Calculated properties

Crystal  Space group  Case  expt.  Method  Remark  Result
CrGa2  P4/mmm  (111)-oriented surface  -  DFT (r2SCAN)  -  surface energy 1.16 J/m2
ScAl3C3  P6_3/mmc  -  -  DFT (r2SCAN)  -  energy of formation -0.49 eV/atom
Cs3Ta(O2)4 (cesium tetraperoxotantalate)  I-42m  -  -  DFT (r2SCAN)  -  density 5.13 g/cm³; energy above competing phases 99 meV/atom; cohesive energy 4.30 eV/atom
CuCdGaS3  P-4  -  -  r2SCAN+rVV10  -  energy of formation -0.71 eV/atom
TlInS2-III  P63/mmc  -  TlInS2 (layered, C2/c): band gap 2.28 eV (fundamental absorption edge)  HSE06+D3  -  computed band gap 0.77 eV
YHfZr2N4  R3m  -  -  DFT (r2SCAN)  -  elongation of the equilibrium shape 1; flatness of the equilibrium shape 1; share of the equilibrium shape on its main form of face 97 %; mean surface energy of the equilibrium shape 1.52 J/m²; formation energy of a 5 nm particle -1.773 eV per atom; sphericity of the equilibrium shape 0.81
LiMgPtAl  F-43m  pH: 7  -  a Pourbaix diagram (r2SCAN, with tabulated energies of ions and oxides)  -  driving force to decompose in water at pH 7 and 1.23 V 4.24 eV per atom; share of its atoms other than O and H that dissolve or leave as gas at pH 7 and 1.23 V 50 %; volume of the solids with oxygen that it turns into at pH 7 and 1.23 V, over its own 1.3
Bi3NbO7  C222_1  start: r²SCAN  -  G0W0@r2SCAN  -  least direct gap by G0W0 from r2SCAN 3.28 eV; excess of the least direct gap over the band gap by G0W0 from r2SCAN 0.07 eV
MoSeS (molybdenum sulfide selenide)  P-3m1  (0001)-oriented surface  -  r2SCAN+rVV10  -  surface energy 0.19 J/m2
In4AsP3  Amm2  -  -  DFT (r2SCAN)  -  bulk modulus 65 GPa
Mg3ZnO4  Pm-3m  -  -  hybrid DFT (HSE06)  -  computed least direct gap 5.33 eV
Mg3Ni4Si4  Immm  -  -  DFT (r2SCAN)  -  net moment 0.00 μB/atom
MgZrN2  R-3m  -  -  hybrid DFT (HSE06)  -  net moment 0.00 μB/atom
RbLa2CuSe4  Cmcm  -  -  hybrid DFT (HSE06)  -  volume 29.7 Å³/atom
MgCdTe2  R3m  (11-20)-oriented surface  -  DFT (r2SCAN)  -  ionization energy 5.80 eV
Sc3SbSe2  C2/c  (131)-oriented surface  -  DFT (r2SCAN)  -  work function 3.38 eV
SrCeO3  R-3  -  -  DFT (r2SCAN)  -  electronic permittivity by r2SCAN 4.31
CdZn7O8  Cm  -  -  DFT (r2SCAN)  -  net moment 0.00 μB/atom
NdZnSbO  P4/nmm  -  -  HSE06+D3  4f moments left out  net moment 0.00 μB/atom
Ge3Te2S  P3m1  -  -  hybrid DFT (HSE06)  -  computed band gap 0.65 eV
ZrTa11Si24  C2  dilute Zr solute  -  DFT (r2SCAN)  -  heat of solution of the dopant -1.46 eV; heat of solution of the dopant at saturation 0.52 eV; change of volume by one atom of the dopant 5.5 Å³; binding energy of the dopant with a vacancy 0.01 eV
Mg3Pd  P6_3/mmc  -  -  DFT (r2SCAN)  -  energy of formation -0.40 eV/atom
gamma2-Mn5Al8  R3m  (02-21) surface  -  DFT (r2SCAN)  -  surface energy 1.53 J/m2
Au2TlBi2  P4/nmm  (102)-oriented surface  -  r2SCAN+rVV10  -  surface energy 0.48 J/m2
Sc2AgZn16  R3m  (01-15) surface  -  DFT (r2SCAN)  -  surface energy 1.19 J/m2
Ti2Pt3  Cmcm  -  -  DFT (r2SCAN)  -  density 14.51 g/cm³; energy above competing phases 15 meV/atom; cohesive energy 6.29 eV/atom; states at Fermi level 0.56 per eV per atom
InS (indium monosulfide)  P6_3/mmc  -  InS (β, orthorhombic, Pnnm): band gap 2.07 eV (indirect)  hybrid DFT (HSE06)  -  computed band gap 1.69 eV
ZnGaAsS  Pca21  -  -  HSE06+D3  -  volume 20.6 Å³/atom
AuScW2O8  P2/c  (011)-oriented surface  -  DFT (r2SCAN)  -  surface energy 0.46 J/m2
Ta5Ni  C2/m  (10-1)-oriented surface, without spin polarization  -  DFT (r2SCAN)  -  surface energy 2.80 J/m2
Pr2O2S  P-3m1  -  -  hybrid DFT (HSE06)  4f levels left out  computed band gap 3.93 eV
CaSnO3 (calcium stannate)  Pnma  -  -  G0W0 with the Bethe-Salpeter equation (from r2SCAN)  -  energy of the lowest direct exciton by G0W0 and the Bethe-Salpeter equation 4.56 eV; computed binding energy of the exciton that the optical gap counts 0.32 eV